ScTe in F-43m by PBE (remark: doubtful: it includes the strain energy of another functional's geometry) => relative energy E_rel vs. the NiAs-type polymorph 394.9 meV atom⁻¹
Sr2MgWO6 in I4/m by SevenNet-0 (machine-learned potential) => cell volume per atom 13 A^3/atom
CaRu2ZrO6 in R32, at 10 GPa by r2SCAN => DOS within ~0.2 eV of EF 0.356 states/eV per atom, spin polarisation in the vicinity of the Fermi level -98.19 %, maximum local spin moment 0.776 Bohr magnetons
Co7Ge4 in P-6m2 by LDA => total magnetic moment per atom 0.2 Bohr magnetons per atom
In3Al5N8 in P3m1, +4.5% uniaxial strain along [0001] by LDA (remark: doubtful: the gap is so narrow that the bands may be crossed or inverted) => calculated direct gap Eg,dir 0.098 eV
FePO4-II by PBEsol => ρ_calc 3.876 g/cm3, mean distance to the closest neighbouring atom 1.603 angstrom, cell parameter a 5.270 angstrom, lattice parameter b 7.808 angstrom, lattice constant c 6.282 angstrom, mean bond length between the P site and its 4 nearest neighbours 1.548 angstrom; vs measured: density 3.86 g/cm³ (ε, orthorhombic, CrVO4 type, 298 K, average of several determinations, X-ray crystal structure), a = 5.231, b = 7.774, c = 6.333 Å (neutron powder diffraction, on the paper's own axes)
FeMnB8 in P2/m by SevenNet-l3i5 (machine-learned potential) => E_f -0.3 eV/atom
KLi2CuS2 in P-6m2 by PET-OMat-S (machine-learned potential) => cell volume per atom 19 A^3/atom